First-principles data

- Al5Ga3N4P4 in P1: PET-MAD-S 1.6 (machine-learned potential) cell volume per atom 15.0 Å3/atom
- Ba2Sr2Bi2S in I4/mmm: AM05 cell volume per atom 39.5 Å3/atom
- NbMo4Cr in P4/mmm: MACE-MPA-0 (machine-learned potential) cell volume per atom 15.5 Å3/atom
- NbCo in Pmma: SevenNet-l3i5 (machine-learned potential) cell volume per atom 14.3 Å3/atom
- Mg2RhAu in Fm-3m: PBEsol cell volume per atom 15.7 Å3/atom
- La2Pt6Zn in P-3m1: r2SCAN cell volume per atom 19.0 Å3/atom
- K2Pb2Ge2O7 in P-3: LDA cell volume per atom 16.7 Å3/atom
- Pd4Te3SeI8 in Cm: rev-vdW-DF2 cell volume per atom 30.2 Å3/atom
- LuIrAl in P-62m: PBEsol cell volume per atom 18.0 Å3/atom
- K2TeBr4 in I4/mmm: PBEsol cell volume per atom 35.1 Å3/atom
- Ag2CuAlTe4 in C2: PET-OMat-S (machine-learned potential) cell volume per atom 29.8 Å3/atom
- TiC in P63/mmc: PBEsol cell volume per atom 10.5 Å3/atom [expt.: TiC (Fm-3m): volume = 10.13 Å³/atom (diffraction)]
- CuAgZnZrSe4 in C2: PET-OMat-S (machine-learned potential) cell volume per atom 25.2 Å3/atom
- In2AlF6 in C2/m: SevenNet-l3i5 (machine-learned potential) cell volume per atom 16.0 Å3/atom
- ZrTi2Nb6 in C2/m: r2SCAN cell volume per atom 18.3 Å3/atom
- SrTiIr in P4/nmm: PET-OMAD-S (machine-learned potential) cell volume per atom 23.9 Å3/atom